Computed values

ZrMg2Dy4SiO12 [P-1]
functional: DFT (r2SCAN)
shear modulus: 92 GPa
Young modulus: 234 GPa

α-mercury sulfide [P3121], wavelength: 193
functional: hybrid DFT (HSE06)
n(193 nm, HSE06): 2.09
birefringence Δn (λ = 193 nm, HSE06 bands): 0.157

Sr4Ru3O10 [Cmce]
functional: DFT (r2SCAN)
remark: the magnetic order is undecided
maximum magnetic moment on an individual atom: 1.19 μ_B
saturation magnetization: 0.32 T
absolute spin polarisation at the Fermi level: 100 %
energetic preference for ferromagnetism over the lowest-lying alternative ordering: 1 meV per magnetic atom

VTi5C4 [C2/m]
functional: DFT (r2SCAN)
magnetization M: 0.00 Bohr magnetons per atom

InTa3O8 [Cm]
functional: hybrid DFT (HSE06)
calculated Eg^dir: 1.39 eV
D_calc: 7.99 g/cm^3
E_compound − E_competing phases: 112 meV per atom

SrB2C8 [Pnna]
functional: hybrid DFT (HSE06)
magnetization M: 0.00 Bohr magnetons per atom

3R-tantalum disulfide
functional: r2SCAN, from the optical spectrum
conduction-electron plasma energy: 3.02 eV
measured: TaS2 (P63/mmc): plasma energy 2.98 eV (single crystal, in the basal plane, in-plane reflectivity)

KZr5N6 [P-6m2]
functional: phonons alone in r2SCAN, at 300 K
r2SCAN electron mean free path at room temperature: 3.0 nm

Ag5Zr2B2(0001) [P-3m1]
functional: DFT (r2SCAN)
γ_surf: 0.88 J/m2

LaTa3O9 [Pmmm], start: r²SCAN, carriers: electrons
functional: G0W0@r2SCAN, with spin-orbit coupling where it matters, averaged at 300 K, over all directions
average electron effective mass (G0W0): 0.77 m₀

CuCd2GaTe4 [I-4]
functional: r2SCAN+rVV10
magnetization M: 0.00 Bohr magnetons per atom

Sn2ZrSe4(001) [C2/m]
functional: r2SCAN+rVV10
γ_surf: 0.14 J/m2

ZrY6N7 [R-3]
functional: DFT (r2SCAN)
D_calc: 6.05 g/cm^3
E_compound − E_competing phases: -2 meV per atom
E_coh: 6.54 eV atom⁻¹
density of states at the Fermi level: 0.11 per eV per atom

In6Cd7Si4As16(211) [I-43m]
functional: r2SCAN+rVV10
remark: perhaps lowered by a distortion
γ_surf: 0.76 J/m2

LaScNb6O12 [P-31m]
functional: r2SCANh
calculated band-gap energy: 1.91 eV

Re4W3Al4NaO27 [Pc]
functional: DFT (r2SCAN)
transparency bandwidth above the lowest plasmon energy: 1.31 eV
width of the hyperbolic energy window: 0.83 eV
C*ab: 41
L* value: 57
a* (+ red, − green): 16
b* value: 37

NdBO3 [Pnma]
functional: DFT (r2SCAN)
D_calc: 5.75 g/cm^3
E_compound − E_competing phases: -86 meV per atom

Si6Sb3As [R3m]
functional: HSE06+D3
calculated band-gap energy: 0.21 eV

ScZr2 [Cmcm]
functional: r2SCAN with the coupling to phonons
r2SCAN electronic specific heat coefficient γ, including any spin-orbit correction: 8.08 mJ/(mol K²)

Cu3AgO2 [I4132], temperature: 300
functional: Boltzmann equation in PET-MAD, on a structure that the potential relaxed and DFT didn't
average lattice thermal conductivity at room temperature from the Boltzmann transport equation with a machine-learned potential: 1.59 W/mK
largest principal value of the lattice thermal conductivity tensor at room temperature (machine learning interatomic potential, phonon BTE): 1.59 W/mK
Boltzmann-transport lattice thermal conductivity κl along the poorest-conducting direction at room temperature from a machine-learned force field: 1.59 W/mK
κph anisotropy ratio (max/min, 300 K, MLFF + BTE): 1.00
Tr(κL)/3 of the isotope-pure crystal at room temperature from the phonon Boltzmann equation with an ML interatomic potential: 1.60 W/mK
mean ratio of phonon linewidth to phonon frequency at room temperature from the Boltzmann equation with MLIP force constants: 6.11 %

half-Heusler hafnium nickel tin [F-43m]
functional: r2SCAN with the gap of HSE06, with independent particles
k (film, λ = 365 nm): 2.87
film RI at 365 nm: 4.36

V2Ba2TlCsO8 [P21], temperature: 300, mass of: Tl, mass: 132.9
functional: Boltzmann equation in r2SCAN, with Tl's mass set to 132.9
share of κ_lat due to interband phonon tunnelling at room temperature (r2SCAN, Boltzmann equation, mass substitution on one element): 49.84 %
four-phonon contribution to the total scattering rate of heat-carrying phonons at room temperature with one element's mass modified (BTE, r2SCAN): 25.6 %
phonon mean free path at 50% cumulative lattice thermal conductivity at room temperature (BTE, r2SCAN, one element's mass changed): 4.0 nm
lattice thermal conductivity along the a axis at room temperature from the Boltzmann transport equation in r2SCAN with the atomic mass of one element changed: 0.62 W/mK
b-direction κph at room temperature from the Peierls–Boltzmann equation at the r²SCAN level, with one element assigned a different atomic mass: 0.52 W/mK
κL along c at room temperature (r2SCAN BTE, mass of one atomic species changed): 0.54 W/mK

LaNdRhIrO6 [Cm], temperature: 300
functional: Boltzmann equation in r2SCAN
avg. lattice thermal conductivity (LTC) at room temperature with the r2SCAN meta-GGA: 18.4 W/mK
κ_lat along the lowest-conductivity axis (T = 300 K, BTE, r²SCAN): 13.08 W/mK
anisotropy factor κ_lat(max)/κ_lat(min) at room temperature from the BTE with the r2SCAN meta-GGA: 2.08
mean ratio of phonon line width to phonon frequency at room temperature (DFT-BTE, r2SCAN): 0.97 %
fractional contribution of intermode tunnelling to κph at room temperature from the phonon Boltzmann equation in r2SCAN: 1.27 %

GeSiAs2 [P63mc]
functional: r2SCAN+rVV10
average volume per atom: 23.3 Å³ per atom